Simulation summary

| Crystal | Symmetry | Case | Functional | Remark | Result | observed |
|---|---|---|---|---|---|---|
| AlHf | P-6m2, No. 187 | - | GGA-PBEsol | - | atomic volume 19.0 Å3/atom | - |
| ordered Cd0.5Hg0.5S0.5Te0.5 | P3m1, No. 156 | uniaxially strained by +0.5% along [0001] | PBEsol+D3 | - | strain energy Es 0.122 meV atom⁻¹; stress along the uniaxial loading direction (positive for tension) 0.275 GPa | - |
| SnCdO2 | P4mm, No. 99 | - | rev-vdW-DF2 | - | me* 0.38 m0 | - |
| cubic perovskite RuBaO3 | Pm-3m, No. 221 | - | GGA-PBE | - | unit cell dimension a 4.058 Å; density 7.118 g/cm³; mean nearest-neighbor separation 2.197 Å | a = 4.006 Å (powder X-ray diffraction) |
| Zn2Hg3MgS6 | P3m1, No. 156 | - | GGA-PBE | - | hole effective mass mh* harmonically averaged over directions 0.209 m0; arithmetic mean of the Voigt and Reuss shear moduli 19.29 GPa; modulus of elasticity (Hill average) 51.88 GPa; elastic stiffness constant C11 78.86 GPa; elastic stiffness constant C12 44.08 GPa | - |
| Li8S3O | Pm-3m | - | GGA-PBE | - | E_form -1.40 eV per atom | - |
| Bi2Sb4Se2Te7 | Cm | -1.5% biaxial strain in the (100) plane | PBE+D3(BJ) | doubtful: the gap is so narrow that the bands may be crossed or inverted | calculated direct gap Eg,dir 0.070 eV | - |
| K3Cl2Br | I4/mmm | +2% uniaxial strain along [110] | GGA-PBEsol | without LO-TO splitting | highest-frequency Γ mode without LO–TO splitting 147 cm-1 | - |
| AlAuO2 | P4/mmm, No. 123 | - | LDA | doubtful | density of states within about 0.2 eV of the Fermi energy 0.315 states/eV per atom | - |
| ordered Ba0.5Sr0.5Hf0.5Ti0.5O3 | P4/nmm, No. 129 | - | GGA-PBEsol | - | density 6.894 g/cm³; mean nearest-neighbor separation 2.147 Å; unit cell dimension a 5.729 Å; c-axis lattice parameter 8.032 Å; mean distance between the titanium site and the 6 closest atoms 1.991 Å | - |
| B2 AlCo | Pm-3m, No. 221 | - | EAM (force field) | - | arithmetic mean of the Voigt and Reuss shear moduli 30.33 GPa; modulus of elasticity (Hill average) 84.50 GPa; elastic stiffness constant C11 140.6 GPa; elastic stiffness constant C12 126.8 GPa; elastic stiffness constant C44 71.42 GPa | Young's modulus = 294 GPa (B2) |
| BaFe2TiO6 | P4/mmm | - | GGA-PBEsol | doubtful | density of states within about 0.2 eV of the Fermi energy 0.622 states/eV per atom; spin polarization ratio near the Fermi energy -71.00 %; largest on-site spin moment 2.273 Bohr magnetons | - |